Computed values

| formula | symmetry | case | method | remark | result | experiment |
|---|---|---|---|---|---|---|
| Ge3Si (110) | I-42d | 7.9 Å film, hydrogen-capped | HSE06 | - | calculated Eg (direct) 1.804 eV; excess energy per unit surface area vs. the bulk and free H2 molecules 0.252 J m⁻² | - |
| CaCu2O3 | Pmmn | rhodium dopant on a copper site, 25% Rh | MS-B86bl | - | DOS within ~0.4 eV of EF 0.372 states/eV per atom | - |
| MoS7SeW3 | Pm | bromine dopant on a sulfur site (site 6 of 7), 1 in 28 | HSE06 | doubtful: a missing or small moment may come from starting with too little spin, or none | calculated widest gap in the density of states around EF 1.337 eV; calculated occupied-unoccupied gap 0.000 eV | - |
| Cu3O4Y | Pm-3n | neutral vacant copper site, 32-atom cell, from the pure elements | r2SCAN | - | defect formation energy 0.13 eV | - |
| ScNiSi | Imma | - | r2SCAN+rVV10 | - | DOS within ~0.4 eV of EF 0.615 states/eV per atom | - |
| BaLaO | P4/nmm | S substituting for O, 1 in 8 | r2SCAN | - | DOS within ~0.4 eV of EF 1.140 states/eV per atom | - |
| K2S3 (potassium trisulfide) | Cmc21 | (100)-oriented surface, 7.2 Å film | PBEsol | - | surface energy per unit area 0.27 J m⁻² | - |
| Ga2InN5Sc2 (100) | C2/m | 10.4 Å film | TASK | - | calculated Eg (direct) 1.126 eV | - |
| Cd5Hg3Te8 | Cm | - | SOGGA | - | calculated occupied-unoccupied gap 0.000 eV | - |
| Co3Ge2Ru3Si4 | Amm2 | - | r2SCAN | - | cell parameter a 5.804 Å; b 4.094 Å; c lattice constant 12.20 Å | - |
| Sr2CoWO6 (strontium cobalt tungstate) | I4/m | - | MACE-MPA-0 (machine-learned potential) | not the ground state | average volume per atom 13.1 A^3/atom | Sr2CoWO6 (P21/c): volume = 12.39 Å³/atom (diffraction) |
| Si8TaW3 (001) | C2/m | 7.9 Å film | PBEsol | - | DOS within ~0.2 eV of EF 0.523 states/eV per atom | - |
| IrPt2B2 | C2/m | (100) surface, 12.1 Å film | vdW-DF | - | DOS within ~0.2 eV of EF 0.444 states/eV per atom | - |
| SrPdIn3Ga | Cm | - | r2SCAN | - | average volume per atom 23.4 A^3/atom | - |
| Ta5W4Cu | P4/mmm | (110) surface, 4.5 Å film | r2SCAN | - | work function 4.67 eV | - |
| Au6Ag5Cu | Immm | neutral Cu-on-Ag antisite (site 1 of 3), 36-atom cell, from the pure elements | PBEsol | - | defect formation energy 0.21 eV | - |
| BaLa5S8 | I-4 | neutral vacant lanthanum site (site 1 of 2), 28-atom cell | r2SCAN+D4 | doubtful: the cell, or its vacuum, may be too small for this result | DOS within ~0.4 eV of EF 0.499 states/eV per atom | - |
| Ag4Sn (110) | I4/m | 9.2 Å film | r2SCAN | - | average nearest-neighbor distance 2.817 Å; slab thickness between the outermost nuclei 7.909 Å; shortest interatomic contact 2.760 Å | - |
| V-phase AlSc2Si2 (100) | - | 13.1 Å film | TM | doubtful: it includes the strain energy of another functional's geometry | surface energy per unit area 1.77 J m⁻² | - |
| Ga4LaNiRh2 (10-10) | R-3m | 3.6 Å film | r2SCAN+rVV10 | - | DOS within ~0.2 eV of EF 0.412 states/eV per atom | - |
| NbO8TiW2 | Pmm2 | scandium dopant on a tungsten site (site 2 of 2), 1 in 4 | PBEsol | - | cell parameter a 4.015 Å; b 6.345 Å; c lattice constant 8.269 Å; mean distance between the dopant and its 5 nearest neighbours 2.006 Å; per-atom volume change ΔV/V0 1.283 % | - |
| CrCu2S4 | P-42m | - | HSE06 | - | calculated Eg (direct) 1.293 eV | - |
| Sr2CaTcO6 | I4/m | - | HSE06 | - | DOS within ~0.4 eV of EF 0.436 states/eV per atom | - |
| La4O12Ti3 | R-3 | - | RS-DDH | - | calculated widest gap in the density of states around EF 4.855 eV; calculated occupied-unoccupied gap 4.855 eV | band gap = 3.95 eV (powder, diffuse reflectance onset) |
| Al3GaN3P | Amm2 | neutral nitrogen-on-phosphorus antisite defect, 64-atom cell | r2SCAN+D3(BJ) | - | calculated occupied-unoccupied gap 0.162 eV | - |
| Heusler Fe2GaTi (110) | - | 8.1 Å film | LDA | - | surface energy per unit area 2.68 J m⁻² | - |
| Sr2Ni3 | Cmce | (110) surface, 6.7 Å film | HSE06 | doubtful: it includes the strain energy of another functional's geometry | surface energy per unit area 0.89 J m⁻² | - |
| AlFeLa2O6 | I4/m | neutral vacant lanthanum site, 40-atom cell | rev-vdW-DF2+U | not the ground state | total magnetization of the cell 17 μB; maximum local spin moment 4.048 μB | - |
| Mg2Cd3Se2Te3 | Imm2 | neutral Te vacancy (next to 4 Mg), 30-atom cell | r2SCAN | - | calculated widest gap in the density of states around EF 1.014 eV; calculated occupied-unoccupied gap 1.014 eV | - |
| Ag5PdSn2 | P3m1 | neutral tin interstitial, 32-atom cell, from the pure elements | PBEsol | doubtful: the cell, or its vacuum, may be too small for this result | defect formation energy 1.86 eV | - |
| filled β-Mn-type Mo3NPt2 | - | - | HSE06 | - | calculated occupied-unoccupied gap 0.000 eV | - |
| Fe2P | Pnma | (100) surface, 11.0 Å film | r2SCAN | - | DOS within ~0.2 eV of EF 0.656 states/eV per atom; electron spin polarization in an energy window around EF -46.02 %; maximum local spin moment 2.747 μB | - |